Relaxed structures from a DFT study of Fe on Hf's site in HfZrO4 (Cmmm)

They can include metastable forms and reference structures, such as a clean host or a free molecule. Learned potentials proposed many of the starting structures, and made any amorphous part.

A periodic cell (FeHf11O48Zr12, net moment 4 μB), relaxed in DD-RSH-CAM with forces of up to 0.19 eV/Å left:
72
Lattice="6.855 -6.8707 0 -6.855 -6.8707 0 0 0 -9.7154" pbc="T T T"
O -0.001 -12.471 -8.193
O -0.001 -1.27 -8.196
Zr 0.001 -10.302 -8.108
O -3.424 -8.985 -8.095
O 3.425 -8.985 -8.095
O 0.001 -8.208 -8.095
Zr -3.472 -6.872 -8.116
Zr 3.474 -6.872 -8.117
O 0.001 -5.536 -8.095
O -3.424 -4.759 -8.095
O 3.426 -4.759 -8.095
Zr 0.001 -3.446 -8.108
O -1.322 -10.345 -6.487
O 1.323 -10.344 -6.487
Hf -6.854 -6.87 -6.501
O -4.769 -6.873 -6.474
O -2.095 -6.872 -6.475
Hf 0.001 -6.874 -6.471
O 2.097 -6.872 -6.475
O 4.77 -6.872 -6.474
Hf -3.427 -3.436 -6.479
O -1.322 -3.398 -6.487
O 1.324 -3.399 -6.487
Hf 3.429 -3.436 -6.479
O 0.001 -12.43 -4.859
Zr 0.001 -10.326 -4.857
O -3.409 -8.982 -4.858
O 3.411 -8.982 -4.857
O 0.001 -8.211 -4.858
Zr -3.402 -6.872 -4.858
Zr 3.404 -6.872 -4.858
O 0.001 -5.533 -4.859
O -3.409 -4.762 -4.859
O 3.411 -4.762 -4.858
Zr 0.001 -3.418 -4.858
O 0.001 -1.314 -4.857
O -1.322 -10.345 -3.229
O 1.324 -10.346 -3.229
O -4.769 -6.871 -3.242
O -2.095 -6.872 -3.241
Hf 0.001 -6.871 -3.244
O 2.096 -6.872 -3.241
O 4.771 -6.871 -3.242
Hf -3.427 -3.437 -3.237
O -1.323 -3.4 -3.23
O 1.324 -3.399 -3.23
Hf 3.428 -3.437 -3.237
Hf 0.001 -0.004 -3.213
Zr 0 -10.301 -1.608
O -3.424 -8.985 -1.621
O 3.426 -8.985 -1.621
O 0.001 -8.209 -1.621
Zr -3.473 -6.872 -1.6
Zr 3.474 -6.872 -1.6
O 0.001 -5.536 -1.621
O -3.424 -4.759 -1.621
O 3.425 -4.759 -1.621
Zr 0 -3.44 -1.61
O 0.003 -12.473 -1.519
O 0.003 -1.275 -1.524
O -1.325 -10.287 0
O 1.327 -10.287 0
O -4.755 -6.872 0
O -2.099 -6.872 0
Hf 0.001 -6.873 -0.001
O 2.101 -6.872 -0.001
O 4.756 -6.872 -0.001
O -1.325 -3.457 0
O 1.326 -3.457 0
Hf -3.427 -3.437 -0.001
Hf 3.428 -3.437 -0.001
Fe 0.001 -0.002 -0.001

A periodic cell (FeHf11O48Zr12, charge -1, net moment 5 μB), relaxed in DD-RSH-CAM with forces of up to 0.11 eV/Å left:
72
Lattice="6.855 -6.8707 0 -6.855 -6.8707 0 0 0 -9.7154" pbc="T T T"
O 0.001 -12.42 -8.116
Zr 0.001 -10.356 -8.104
O -3.435 -8.983 -8.096
O 3.436 -8.983 -8.096
O 0.001 -8.205 -8.098
Zr -3.477 -6.871 -8.114
Zr 3.479 -6.871 -8.114
O 0.001 -5.54 -8.098
O -3.435 -4.76 -8.095
O 3.437 -4.76 -8.095
Zr 0.001 -3.388 -8.104
O 0.001 -1.324 -8.118
O -1.331 -10.309 -6.477
O 1.333 -10.309 -6.477
O -4.756 -6.874 -6.47
O -2.103 -6.873 -6.485
Hf 0.001 -6.872 -6.488
O 2.105 -6.873 -6.485
O 4.757 -6.874 -6.47
Hf -3.427 -3.436 -6.478
O -1.331 -3.431 -6.478
O 1.333 -3.432 -6.478
Hf 3.429 -3.436 -6.478
Hf 0.001 -0.001 -6.518
O 0.001 -12.414 -4.86
Zr 0.001 -10.322 -4.858
O -3.423 -8.982 -4.857
O 3.424 -8.982 -4.857
O 0.001 -8.202 -4.858
Zr -3.41 -6.872 -4.859
Zr 3.411 -6.872 -4.858
O 0.001 -5.542 -4.858
O -3.423 -4.762 -4.859
O 3.424 -4.762 -4.859
Zr 0.001 -3.422 -4.859
O 0.001 -1.33 -4.857
O -1.331 -10.312 -3.238
O 1.332 -10.313 -3.238
O -4.755 -6.87 -3.246
O -2.103 -6.871 -3.232
Hf 0.001 -6.872 -3.228
O 2.105 -6.871 -3.232
O 4.757 -6.87 -3.246
Hf -3.426 -3.438 -3.238
O -1.331 -3.435 -3.239
O 1.333 -3.435 -3.239
Hf 3.428 -3.438 -3.238
Hf 0.001 -0.002 -3.198
O 0.001 -12.42 -1.598
Zr 0.001 -10.356 -1.612
O -3.435 -8.984 -1.621
O 3.437 -8.984 -1.621
O 0.001 -8.204 -1.618
Zr -3.477 -6.873 -1.602
Zr 3.479 -6.873 -1.602
O 0.001 -5.539 -1.618
O -3.435 -4.761 -1.62
O 3.436 -4.761 -1.62
Zr 0.001 -3.388 -1.612
O 0.001 -1.323 -1.6
O -1.333 -10.297 0
O 1.335 -10.297 0
O -4.784 -6.872 0
O -2.114 -6.872 0
Hf 0.001 -6.872 0
O 2.115 -6.872 0
O 4.786 -6.872 0
Hf -3.426 -3.437 0
O -1.333 -3.448 -0.001
O 1.335 -3.448 -0.001
Hf 3.428 -3.437 0
Fe 0.001 -0.001 0

A periodic cell (FeHf11O48Zr12, charge -2, net moment 4 μB), relaxed in DD-RSH-CAM:
72
Lattice="6.855 -6.8707 0 -6.855 -6.8707 0 0 0 -9.7154" pbc="T T T"
Zr 0 -10.359 -8.096
O -3.436 -8.985 -8.095
O 3.439 -8.986 -8.094
O 0.001 -8.195 -8.095
Zr -3.468 -6.872 -8.12
Zr 3.471 -6.872 -8.121
O 0.001 -5.549 -8.095
O -3.437 -4.758 -8.094
O 3.439 -4.759 -8.095
Zr 0.001 -3.385 -8.095
O 0.001 -12.352 -7.987
O 0.001 -1.392 -7.988
O -1.341 -10.277 -6.466
O 1.342 -10.278 -6.466
O -4.743 -6.872 -6.472
O -2.098 -6.872 -6.474
Hf 0.001 -6.872 -6.488
O 2.101 -6.872 -6.476
O 4.744 -6.872 -6.472
O -1.341 -3.467 -6.467
O 1.342 -3.466 -6.466
Hf -3.427 -3.437 -6.475
Hf 3.428 -3.436 -6.478
Hf 0.001 -0.001 -6.518
O 0.001 -12.398 -4.858
Zr 0.001 -10.323 -4.858
O -3.438 -8.982 -4.858
O 3.44 -8.98 -4.858
O 0.001 -8.197 -4.858
Zr -3.408 -6.872 -4.858
Zr 3.409 -6.872 -4.858
O 0.001 -5.547 -4.858
O -3.438 -4.764 -4.858
O 3.44 -4.762 -4.858
Zr 0 -3.421 -4.858
O 0.001 -1.346 -4.858
O -1.341 -10.278 -3.25
O 1.342 -3.467 -3.25
O 1.342 -10.278 -3.249
O -4.743 -6.872 -3.244
O -2.099 -6.872 -3.241
Hf 0 -6.872 -3.228
O 2.1 -6.872 -3.242
O 4.744 -6.872 -3.244
O -1.341 -3.466 -3.25
Hf -3.426 -3.436 -3.241
Hf 3.428 -3.437 -3.239
Hf 0 -0.001 -3.198
O 0.001 -12.352 -1.728
O 0 -1.393 -1.729
Zr 0 -10.359 -1.621
O -3.438 -8.985 -1.621
O 3.438 -8.986 -1.622
O 0.001 -8.195 -1.621
Zr -3.469 -6.872 -1.595
Zr 3.469 -6.872 -1.596
O 0.001 -5.549 -1.621
O -3.438 -4.758 -1.622
O 3.438 -4.759 -1.621
Zr 0.002 -3.385 -1.62
O -1.336 -10.297 -0.001
O 1.337 -10.297 0
O -4.723 -6.872 0.001
O -2.097 -6.872 0
Hf 0.001 -6.872 0
O 2.099 -6.873 0
O 4.725 -6.872 -0.002
Hf -3.427 -3.437 0
O -1.336 -3.447 0
O 1.337 -3.447 0
Hf 3.428 -3.437 0
Fe 0.001 -0.001 -0.001

A periodic cell (FeHf11O48Zr12, charge -3, net moment 3 μB), relaxed in DD-RSH-CAM with forces of up to 0.12 eV/Å left:
72
Lattice="6.855 -6.8707 0 -6.855 -6.8707 0 0 0 -9.7154" pbc="T T T"
O 1.329 -10.291 -9.711
O 2.096 -6.872 -9.713
O 4.742 -6.872 -9.713
O 1.329 -3.453 -9.711
Zr -0.006 -10.355 -8.098
O -3.44 -8.991 -8.095
O 3.446 -8.991 -8.095
O -0.002 -8.195 -8.095
Zr -3.473 -6.872 -8.119
Zr 3.48 -6.872 -8.115
O -0.002 -5.549 -8.095
O -3.44 -4.753 -8.095
O 3.446 -4.753 -8.095
Zr -0.006 -3.389 -8.098
O -0.005 -12.348 -7.987
O -0.005 -1.396 -7.987
O -1.333 -10.271 -6.464
O 1.333 -10.271 -6.468
O -4.754 -6.872 -6.469
O -2.093 -6.872 -6.479
Hf 0.002 -6.872 -6.484
O 2.093 -6.872 -6.476
O 4.755 -6.872 -6.464
O -1.333 -3.473 -6.464
O 1.333 -3.474 -6.468
Hf -3.429 -3.436 -6.478
Hf 3.426 -3.437 -6.478
Hf 0.002 -0.001 -6.523
O 0.001 -12.399 -4.858
Zr 0.001 -10.324 -4.858
O -3.436 -8.987 -4.859
O 3.437 -8.987 -4.857
O 0.001 -8.198 -4.858
Zr -3.41 -6.872 -4.858
Zr 3.412 -6.872 -4.858
O 0.001 -5.546 -4.858
O -3.436 -4.757 -4.859
O 3.437 -4.757 -4.857
Zr 0.001 -3.42 -4.858
O 0.001 -1.345 -4.858
O 1.334 -10.271 -3.252
O -4.754 -6.872 -3.252
O 1.334 -3.473 -3.252
Hf -3.424 -10.307 -3.238
O -1.331 -10.271 -3.249
O -2.092 -6.872 -3.24
Hf 0 -6.872 -3.232
O 2.095 -6.872 -3.237
O 4.755 -6.872 -3.248
O -1.331 -3.474 -3.249
Hf -3.424 -3.437 -3.238
Hf 0 -0.001 -3.193
O 0.007 -12.348 -1.729
O 0.007 -1.396 -1.729
Zr 0.008 -10.355 -1.618
O -3.444 -8.991 -1.621
O 3.442 -8.991 -1.621
O 0.004 -8.195 -1.621
Zr -3.478 -6.872 -1.601
Zr 3.475 -6.872 -1.597
O 0.004 -5.549 -1.621
O -3.444 -4.753 -1.621
O 3.442 -4.754 -1.621
Zr 0.008 -3.389 -1.618
O -1.328 -10.291 -0.005
O -4.741 -6.872 -0.003
O -2.095 -6.872 -0.003
Hf 0.001 -6.872 0
O -1.328 -3.453 -0.005
Hf -3.427 -3.437 0
Hf 3.428 -3.437 0
Fe 0.001 -0.001 0

A periodic cell (FeHf11O48Zr12, charge -4), relaxed in DD-RSH-CAM with forces of up to 0.14 eV/Å left:
72
Lattice="6.855 -6.8707 0 -6.855 -6.8707 0 0 0 -9.7154" pbc="T T T"
O 1.457 -3.734 -9.714
Zr 0.008 -3.311 -8.215
Zr 0.006 -10.309 -8.09
O -3.443 -9.018 -8.1
O 3.455 -9.017 -8.099
O 0.005 -8.146 -8.101
Zr -3.505 -6.911 -8.125
Zr 3.517 -6.911 -8.125
O 0.004 -5.532 -8.088
O -3.522 -4.8 -8.079
O 3.533 -4.8 -8.078
O 0.006 -12.238 -7.878
O 0.001 -1.346 -7.814
Hf 0.005 -13.633 -6.494
O 1.356 -10.192 -6.45
O -2.098 -6.878 -6.489
O 2.106 -6.878 -6.49
Hf 0.005 -6.812 -6.499
Hf -3.402 -3.458 -6.477
Hf 3.414 -3.459 -6.476
O -1.354 -3.45 -6.456
O 1.366 -3.447 -6.458
O -1.344 -10.192 -6.45
O -4.733 -6.866 -6.449
O 4.741 -6.864 -6.448
O 0.005 -12.312 -4.858
Zr 0.006 -10.229 -4.857
O -3.432 -8.987 -4.858
O 3.444 -8.987 -4.858
O 0.004 -8.137 -4.858
Zr -3.387 -6.895 -4.858
Zr 3.396 -6.894 -4.857
O 0.006 -5.512 -4.857
O -3.441 -4.779 -4.858
O 3.448 -4.779 -4.857
Zr 0.005 -3.344 -4.858
O 0.005 -1.292 -4.858
O -1.345 -10.193 -3.265
O 1.356 -10.191 -3.265
O -4.733 -6.866 -3.266
O 4.742 -6.863 -3.267
O -1.355 -3.449 -3.259
O 1.365 -3.447 -3.257
Hf 0.005 -13.634 -3.222
O -2.098 -6.877 -3.226
O 2.107 -6.878 -3.225
Hf 0.005 -6.812 -3.216
Hf -3.402 -3.458 -3.239
Hf 3.414 -3.458 -3.239
O -0.001 -1.346 -1.9
O 0.007 -12.237 -1.838
Zr 0.006 -10.309 -1.625
O -3.443 -9.018 -1.615
O 3.455 -9.017 -1.616
O 0.004 -8.145 -1.614
Zr -3.505 -6.911 -1.59
Zr 3.517 -6.911 -1.589
O 0.005 -5.532 -1.627
O -3.522 -4.8 -1.636
O 3.533 -4.8 -1.637
Zr 0.008 -3.311 -1.5
O -1.316 -10.27 0
O 1.328 -10.268 0
O -4.745 -7.063 0
O 4.753 -7.059 0
O -2.115 -6.855 0
O 2.123 -6.856 0
Hf 0.006 -6.804 0
O -1.444 -3.728 -0.001
Hf -3.441 -3.499 0
Hf 3.454 -3.501 0
Fe 0.012 -0.92 0

A periodic cell (FeHf11O48Zr12, charge -4, net moment 2 μB), relaxed in DD-RSH-CAM with forces of up to 0.14 eV/Å left:
72
Lattice="6.855 -6.8707 0 -6.855 -6.8707 0 0 0 -9.7154" pbc="T T T"
O -1.428 -10.24 -9.711
O 1.429 -10.24 -9.712
O 1.311 -3.45 -9.713
Zr 0.002 -10.363 -8.162
O -3.473 -8.984 -8.087
O 3.479 -8.986 -8.087
O 0.001 -8.184 -8.103
Zr -3.47 -6.872 -8.117
Zr 3.479 -6.871 -8.12
O -0.001 -5.551 -8.089
O -3.411 -4.76 -8.092
O 3.417 -4.758 -8.092
Zr -0.003 -3.389 -8.093
O -0.001 -12.369 -8
O -0.004 -1.392 -7.985
Hf 0.003 -13.734 -6.522
Hf -3.406 -10.309 -6.478
Hf 3.407 -10.308 -6.478
O -4.749 -6.862 -6.468
O -2.093 -6.884 -6.48
Hf 0.003 -6.884 -6.486
O 2.094 -6.883 -6.479
O 4.752 -6.862 -6.462
O -1.33 -3.475 -6.462
O 1.331 -3.473 -6.464
O -1.355 -10.279 -6.438
O 1.357 -10.28 -6.436
O 0.001 -12.413 -4.858
Zr 0.001 -10.328 -4.857
O -3.456 -8.982 -4.858
O 3.457 -8.982 -4.858
O 0.001 -8.196 -4.858
Zr -3.407 -6.873 -4.856
Zr 3.409 -6.873 -4.861
O 0.001 -5.553 -4.858
O -3.415 -4.765 -4.858
O 3.417 -4.765 -4.858
Zr 0.001 -3.423 -4.858
O 0.001 -1.346 -4.858
O -1.357 -10.281 -3.284
O 1.359 -10.28 -3.282
O -4.75 -6.862 -3.254
O -1.33 -3.473 -3.252
O 1.331 -3.476 -3.254
Hf -0.001 -13.734 -3.194
Hf -3.405 -10.308 -3.239
Hf 3.408 -10.309 -3.239
O -2.093 -6.883 -3.237
Hf -0.001 -6.884 -3.231
O 2.094 -6.884 -3.236
O 4.751 -6.862 -3.248
O 0.003 -12.37 -1.716
O 0.006 -1.393 -1.732
Zr 0 -10.363 -1.555
O -3.476 -8.986 -1.629
O 3.474 -8.984 -1.628
O 0 -8.184 -1.613
Zr -3.478 -6.871 -1.596
Zr 3.471 -6.872 -1.599
O 0.003 -5.551 -1.626
O -3.416 -4.758 -1.624
O 3.413 -4.76 -1.624
Zr 0.004 -3.389 -1.623
O -4.733 -6.865 -0.001
O -2.095 -6.876 -0.001
Hf 0.001 -6.871 0
O 2.097 -6.876 0.001
O 4.735 -6.865 0
O -1.309 -3.45 -0.003
Hf -3.411 -3.434 -0.001
Hf 3.413 -3.434 0
Fe 0.001 0 -0.001

A periodic cell (FeHf11O48Zr12, charge +2, net moment 6 μB), relaxed in HSE06 with forces of up to 0.18 eV/Å left:
72
Lattice="6.855 -6.8707 0 -6.855 -6.8707 0 0 0 -9.7154" pbc="T T T"
O -0.001 -12.502 -8.297
O -0.001 -1.243 -8.297
Zr 0.001 -10.301 -8.117
O -3.443 -8.959 -8.111
O 3.444 -8.959 -8.11
O 0.001 -8.203 -8.09
O 0.001 -5.541 -8.09
O -3.443 -4.786 -8.111
O 3.444 -4.786 -8.111
Zr 0.001 -3.442 -8.117
Zr -3.307 -6.872 -8.024
Zr 3.309 -6.872 -8.025
O -1.328 -10.357 -6.496
O 1.33 -10.357 -6.496
O -4.77 -6.872 -6.513
Hf 0.001 -6.872 -6.452
O 4.771 -6.872 -6.512
Hf -3.427 -3.436 -6.475
O -1.328 -3.387 -6.495
O 1.33 -3.388 -6.496
Hf 3.428 -3.437 -6.475
Hf 0.001 -0.002 -6.529
O -2.09 -6.872 -6.43
O 2.093 -6.872 -6.43
O 0.001 -12.443 -4.858
Zr 0.001 -10.334 -4.858
O -3.42 -8.979 -4.858
O 3.422 -8.979 -4.858
O 0.001 -8.216 -4.858
Zr -3.518 -6.872 -4.858
Zr 3.52 -6.872 -4.858
O 0.001 -5.528 -4.858
O -3.42 -4.765 -4.858
O 3.422 -4.765 -4.858
Zr 0.001 -3.41 -4.858
O 0.001 -1.301 -4.858
O -2.091 -6.872 -3.286
Hf 0.001 -6.872 -3.264
O 2.092 -6.872 -3.287
O -1.328 -10.357 -3.22
O 1.33 -10.357 -3.22
O -4.769 -6.872 -3.204
O 4.772 -6.872 -3.204
Hf -3.426 -3.437 -3.241
O -1.328 -3.388 -3.22
O 1.33 -3.387 -3.22
Hf 3.428 -3.437 -3.241
Hf 0.001 -0.002 -3.187
Zr -3.307 -6.872 -1.691
Zr 3.308 -6.872 -1.692
Zr 0.001 -10.302 -1.599
O -3.443 -8.959 -1.606
O 3.445 -8.958 -1.605
O 0.001 -8.203 -1.626
O 0.001 -5.541 -1.626
O -3.443 -4.786 -1.606
O 3.445 -4.786 -1.605
Zr 0.001 -3.442 -1.599
O 0.003 -12.501 -1.419
O 0.003 -1.243 -1.42
O -1.338 -10.283 -0.001
O 1.339 -10.282 0
O -4.789 -6.872 0
O -2.094 -6.872 0
Hf 0.001 -6.872 -0.001
O 2.096 -6.872 -0.001
O 4.791 -6.872 -0.001
O -1.337 -3.461 -0.001
O 1.339 -3.462 0
Hf -3.427 -3.437 0
Hf 3.428 -3.437 0
Fe 0.001 -0.001 0

A periodic cell (FeHf11O48Zr12, charge +1, net moment 5 μB), relaxed in HSE06 with forces of up to 0.35 eV/Å left:
72
Lattice="6.855 -6.8707 0 -6.855 -6.8707 0 0 0 -9.7154" pbc="T T T"
Fe 6.719 -6.873 -9.696
O -0.017 -12.494 -8.278
O -0.017 -1.249 -8.279
Zr -0.011 -10.306 -8.112
O -3.446 -8.954 -8.116
O 3.414 -8.985 -8.087
O -0.004 -8.213 -8.092
Zr 3.457 -6.872 -8.104
O -0.004 -5.53 -8.092
O -3.446 -4.79 -8.116
O 3.414 -4.76 -8.087
Zr -0.011 -3.438 -8.112
Zr -3.298 -6.872 -8.033
O 1.316 -10.37 -6.492
O -1.341 -10.347 -6.489
Hf 3.412 -10.311 -6.477
Hf -6.837 -6.872 -6.537
O -4.751 -6.872 -6.506
Hf 0.054 -6.872 -6.461
O 2.119 -6.872 -6.472
O 4.795 -6.872 -6.484
O -1.341 -3.397 -6.489
O 1.316 -3.374 -6.492
Hf 3.412 -3.433 -6.477
O -2.068 -6.872 -6.441
O 0.018 -12.443 -4.858
Zr -0.014 -10.339 -4.857
O -3.422 -8.97 -4.859
O 3.403 -8.985 -4.858
O 0.028 -8.214 -4.86
Zr -3.472 -6.872 -4.858
Zr 3.462 -6.872 -4.858
O 0.028 -5.53 -4.86
O -3.422 -4.774 -4.859
O 3.404 -4.759 -4.859
Zr -0.014 -3.405 -4.858
O 0.018 -1.301 -4.857
O -2.068 -6.872 -3.276
O 1.316 -10.369 -3.223
O -1.341 -10.345 -3.226
Hf 3.412 -10.311 -3.24
Hf -6.836 -6.872 -3.181
O -4.749 -6.872 -3.214
Hf 0.054 -6.872 -3.249
O 2.121 -6.872 -3.244
O 4.794 -6.872 -3.235
O -1.341 -3.399 -3.227
O 1.316 -3.375 -3.224
Hf 3.412 -3.433 -3.24
Zr -3.302 -6.872 -1.684
Zr -0.011 -10.327 -1.601
O -3.45 -8.955 -1.599
O 3.417 -8.985 -1.629
O -0.003 -8.209 -1.623
Zr 3.462 -6.872 -1.614
O -0.004 -5.535 -1.623
O -3.449 -4.79 -1.599
O 3.417 -4.759 -1.629
Zr -0.011 -3.416 -1.601
O -0.015 -12.49 -1.442
O -0.014 -1.255 -1.445
O -1.348 -10.285 0
O 1.324 -10.282 0
Hf 3.417 -10.291 0
O -4.807 -6.872 0
O -2.081 -6.872 -0.001
Hf 0.037 -6.872 -0.006
O 2.104 -6.872 -0.002
O 4.746 -6.872 0
O -1.348 -3.459 0
O 1.324 -3.462 0
Hf 3.417 -3.453 0

A periodic cell (FeHf11O48Zr12, charge -4, net moment 4 μB), relaxed in HSE06 with forces of up to 0.15 eV/Å left:
72
Lattice="6.855 -6.8707 0 -6.855 -6.8707 0 0 0 -9.7154" pbc="T T T"
O -1.308 -10.308 -9.714
Hf 3.411 -10.305 -9.709
O -4.756 -6.893 -9.714
O 2.111 -6.873 -9.713
O 1.495 -3.674 -9.664
Zr -0.029 -3.38 -8.235
Zr 0.003 -10.365 -8.085
O -3.401 -8.976 -8.096
O 3.408 -8.968 -8.094
O 0.007 -8.204 -8.096
Zr -3.479 -6.873 -8.122
Zr 3.492 -6.866 -8.118
O -0.011 -5.576 -8.095
O -3.512 -4.779 -8.078
O 3.531 -4.776 -8.076
O 0.005 -12.363 -7.99
O -0.006 -1.366 -8.007
O -1.331 -10.264 -6.464
O 1.339 -10.267 -6.463
O -4.745 -6.9 -6.465
O -2.094 -6.859 -6.487
Hf 0.005 -6.862 -6.499
O 2.103 -6.854 -6.485
O 4.755 -6.898 -6.459
Hf -3.393 -3.442 -6.481
Hf 3.398 -3.446 -6.478
Hf 0.004 -0.02 -6.519
O -1.389 -3.451 -6.403
O 1.39 -3.449 -6.427
O 0.005 -12.399 -4.858
Zr 0.005 -10.321 -4.858
O -3.382 -8.971 -4.858
O 3.392 -8.971 -4.857
O 0.005 -8.192 -4.858
Zr -3.402 -6.883 -4.859
Zr 3.413 -6.883 -4.856
O 0.005 -5.56 -4.858
O -3.466 -4.781 -4.859
O 3.477 -4.781 -4.856
Zr 0.005 -3.42 -4.858
O 0.005 -1.33 -4.858
O -1.329 -10.267 -3.252
O 1.341 -10.264 -3.251
O -4.744 -6.898 -3.256
O 4.755 -6.9 -3.25
O 1.4 -3.451 -3.312
O -1.38 -3.449 -3.288
O -2.093 -6.854 -3.23
Hf 0.006 -6.862 -3.217
O 2.104 -6.859 -3.229
Hf -3.387 -3.446 -3.237
Hf 3.404 -3.442 -3.234
Hf 0.006 -0.02 -3.196
O 0.005 -12.363 -1.725
O 0.017 -1.366 -1.708
Zr 0.007 -10.365 -1.63
O -3.398 -8.968 -1.621
O 3.411 -8.976 -1.619
O 0.004 -8.204 -1.619
Zr -3.482 -6.867 -1.596
Zr 3.49 -6.873 -1.594
O 0.021 -5.577 -1.619
O -3.52 -4.776 -1.639
O 3.523 -4.779 -1.637
Zr 0.039 -3.38 -1.48
O -1.484 -3.674 -0.052
Hf -3.4 -10.305 -0.006
O 1.318 -10.308 -0.001
O -2.1 -6.873 -0.002
Hf 0.005 -6.866 0
O 4.766 -6.894 -0.001
Fe 0.005 -0.02 0

A periodic cell (FeHf11O48Zr12, charge +2, net moment 4 μB), relaxed in DD-RSH-CAM with forces of up to 0.14 eV/Å left:
72
Lattice="6.855 -6.8707 0 -6.855 -6.8707 0 0 0 -9.7154" pbc="T T T"
O -1.329 -10.291 -9.693
O 1.328 -10.305 -9.691
O 4.827 -6.868 -9.708
O -4.826 -6.84 -9.702
O -0.021 -12.421 -8.184
O 0.007 -1.294 -8.166
Zr 0.004 -10.13 -8.099
O -3.447 -8.952 -8.113
O 3.441 -8.953 -8.114
O 0.002 -8.134 -8.092
O 0 -5.53 -8.086
O -3.441 -4.787 -8.109
O 3.449 -4.784 -8.111
Zr 0.003 -3.398 -8.111
Zr -3.287 -6.868 -8.02
Zr 3.293 -6.866 -8.022
Hf -3.427 -10.304 -6.472
O -1.326 -10.312 -6.503
O 1.328 -10.317 -6.503
O -4.766 -6.858 -6.517
O 4.769 -6.862 -6.516
Hf -3.42 -3.433 -6.473
O -1.328 -3.42 -6.48
O 1.33 -3.425 -6.479
O -2.095 -6.863 -6.433
O 2.096 -6.859 -6.436
Hf 0.002 -6.82 -6.443
Hf -0.001 -0.136 -6.423
O 0.001 -12.46 -4.871
Zr 0.001 -10.348 -4.862
O -3.437 -8.973 -4.863
O 3.433 -8.975 -4.864
O 0.005 -8.214 -4.881
Zr -3.523 -6.864 -4.857
Zr 3.517 -6.867 -4.859
O -3.439 -4.762 -4.862
O 3.44 -4.761 -4.861
O 0.001 -5.551 -4.837
Zr -0.001 -3.468 -4.843
O 0.003 -1.345 -4.828
O -2.096 -6.883 -3.285
O 2.098 -6.88 -3.285
Hf -0.002 -13.719 -3.159
Hf -3.423 -10.304 -3.245
O -1.326 -10.32 -3.235
O 1.326 -10.327 -3.234
Hf 3.425 -10.304 -3.245
O -4.748 -6.87 -3.21
Hf 0.003 -6.937 -3.247
O 4.749 -6.874 -3.215
O -1.335 -3.438 -3.233
O 1.337 -3.439 -3.233
Zr -3.293 -6.871 -1.704
Zr 3.304 -6.872 -1.704
Zr -0.002 -10.365 -1.601
O -3.441 -8.955 -1.605
O 3.438 -8.96 -1.603
O 0.002 -8.198 -1.602
O -0.001 -5.556 -1.648
O -3.449 -4.786 -1.607
O 3.455 -4.784 -1.607
Zr 0 -3.429 -1.621
O 0.002 -1.332 -1.574
O -0.011 -12.451 -1.547
Fe 0.012 -0.125 -0.073
O -2.103 -6.862 0
O 2.109 -6.858 -0.002
Hf 0.004 -6.806 -0.024
O -1.335 -3.456 -0.004
O 1.335 -3.458 -0.005
Hf -3.423 -3.441 -0.002
Hf 3.425 -3.436 -0.004

A periodic cell (FeHf11O48Zr12, charge -4, net moment 4 μB), relaxed in DD-RSH-CAM:
72
Lattice="6.855 -6.8707 0 -6.855 -6.8707 0 0 0 -9.7154" pbc="T T T"
Hf 3.402 -10.316 -9.713
O 2.1 -6.877 -9.714
O 1.506 -3.66 -9.697
Zr -0.004 -3.363 -8.254
Zr 0.004 -10.371 -8.082
O -3.392 -8.983 -8.093
O 3.403 -8.98 -8.092
O 0.006 -8.204 -8.09
Zr -3.465 -6.877 -8.12
Zr 3.476 -6.874 -8.12
O -0.001 -5.578 -8.1
O -3.503 -4.778 -8.074
O 3.517 -4.778 -8.074
O 0.005 -12.373 -8.005
O 0.002 -1.34 -8.004
O -1.325 -10.277 -6.463
O 1.335 -10.28 -6.463
O -4.737 -6.895 -6.463
O -2.09 -6.858 -6.476
Hf 0.005 -6.857 -6.497
O 2.101 -6.856 -6.477
O 4.747 -6.895 -6.461
Hf -3.388 -3.443 -6.479
Hf 3.396 -3.444 -6.478
Hf 0.005 -0.009 -6.512
O -1.383 -3.438 -6.41
O 1.39 -3.438 -6.417
O 0.005 -12.396 -4.858
Zr 0.005 -10.306 -4.858
O -3.38 -8.973 -4.858
O 3.39 -8.973 -4.857
O 0.006 -8.189 -4.858
Zr -3.4 -6.882 -4.858
Zr 3.411 -6.882 -4.857
O 0.005 -5.553 -4.858
O -3.461 -4.779 -4.858
O 3.473 -4.779 -4.858
Zr 0.005 -3.418 -4.858
O 0.005 -1.319 -4.858
O -1.325 -10.279 -3.252
O 1.335 -10.278 -3.252
O -4.737 -6.894 -3.254
O 4.747 -6.895 -3.252
O -1.38 -3.438 -3.298
O 1.393 -3.439 -3.306
O -2.09 -6.856 -3.239
Hf 0.005 -6.857 -3.219
O 2.101 -6.858 -3.238
Hf -3.386 -3.444 -3.237
Hf 3.399 -3.443 -3.236
Hf 0.006 -0.009 -3.203
O 0.004 -12.373 -1.71
O 0.01 -1.341 -1.711
Zr 0.006 -10.371 -1.633
O -3.393 -8.98 -1.623
O 3.402 -8.983 -1.622
O 0.004 -8.204 -1.626
Zr -3.466 -6.874 -1.596
Zr 3.475 -6.877 -1.594
O 0.011 -5.579 -1.615
O -3.506 -4.778 -1.641
O 3.514 -4.778 -1.641
Zr 0.015 -3.363 -1.461
Hf -3.392 -10.316 -0.002
O -1.299 -10.317 0.001
O 1.309 -10.318 0
O -4.689 -6.901 0.001
O -2.089 -6.878 -0.001
Hf 0.005 -6.871 0
O 4.7 -6.902 -0.001
O -1.496 -3.66 -0.018
Fe 0.004 -0.051 0
